{"compound": "Cd2P3Cl", "space_group": "C2/c", "experiment": "band gap = 1.87 eV (powder)", "method": "hybrid DFT (HSE06)", "computed E_gap [eV]": 1.92}
{"compound": "BaK6P8O20", "space_group": "P-1", "method": "hybrid DFT (HSE06)", "computed E_gap [eV]": 6.59}
{"compound": "BaKP", "space_group": "F-43m", "system": "start: r²SCAN", "method": "GW (G₀W₀@r²SCAN)", "computed E_gap [eV]": 1.98}
{"compound": "S2Br2", "space_group": "Aea2", "method": "r²SCAN+rVV10", "computed E_gap [eV]": 2.08}
{"compound": "Pb6Sn(CO3)7", "space_group": "R3", "method": "hybrid DFT (HSE06)", "computed E_gap [eV]": 4.40}
{"compound": "KAu(IO3)4", "space_group": "C2", "method": "hybrid DFT (HSE06)", "computed E_gap [eV]": 3.75}
{"compound": "Ba3GeS5", "space_group": "Pnma", "experiment": "band gap = 3.0 eV (orthorhombic, single crystal)", "method": "r²SCAN+rVV10", "computed E_gap [eV]": 2.51}
{"compound": "CdIr4Y", "space_group": "F-43m", "method": "DFT (r2SCAN)", "computed E_gap [eV]": 0.00}
{"compound": "NbSr2O3N", "space_group": "Immm", "method": "hybrid DFT (HSE06)", "computed E_gap [eV]": 1.20}
{"compound": "GaBiO3", "space_group": "P4mm", "method": "hybrid DFT (HSE06)", "computed E_gap [eV]": 2.96}
{"compound": "CuLa2LiO4", "space_group": "P4/mmm", "method": "hybrid DFT (HSE06)", "computed E_gap [eV]": 2.25}
{"compound": "Sb3AsO6", "space_group": "P-1", "method": "DD-RSH-CAM with spin-orbit coupling", "computed E_gap [eV]": 4.78}